SbO (#221) by GGA-PBE => mean atomic volume 17.2 Å³ per atom
PtPdNi2Si4 (Pm) by GGA-PBEsol => mean atomic volume 13.3 Å³ per atom
rock-salt lead telluride by GGA-PBE => mean atomic volume 35.8 Å³ per atom; vs observed: volume 33.73 Å³/atom (diffraction)
In7P5As2 (Imm2), Imm2 order with 43% unlike pairs by PBE+D3 => mean atomic volume 27.2 Å³ per atom
TaW2Mo3C6 (#156) by MACE-MPA-0 (machine-learned potential) => mean atomic volume 10.5 Å³ per atom
SnO2 (tin dioxide) (#20) by GGA-PBE => mean atomic volume 23.5 Å³ per atom; vs observed: SnO2 (P42/mnm): volume 11.91 Å³/atom (diffraction)
Cs2NaFeF6 (Fm-3m), -3% biaxial strain in the (001) plane by GGA-PBEsol => mean atomic volume 16.0 Å³ per atom; vs observed: unstrained Cs2NaFeF6 (Fm-3m): volume 16.68 Å³/atom (diffraction)
Zn4Te3Se (P-43m) by PET-MAD-S 1.6 (machine-learned potential) => mean atomic volume 27.0 Å³ per atom
CaMn2Sb2 (#164), at 6 GPa by r²SCAN => mean atomic volume 23.8 Å³ per atom
BaSrTi2O6 (R3m), +1% biaxial strain in the (0001) plane by rigid-ion Morse (force field) (remark: doubtful) => mean atomic volume 12.7 Å³ per atom
SrPbTi2O6 (#123), +1% biaxial strain in the (001) plane by MACE-MPA-0 (machine-learned potential) => mean atomic volume 12.6 Å³ per atom
Pb2P2S7 (C2), -1% uniaxial strain along [001] by PET-OMat-S (machine-learned potential) (remark: doubtful: it relaxed to a cell whose proportions differ from the given one's by over 8%) => mean atomic volume 27.7 Å³ per atom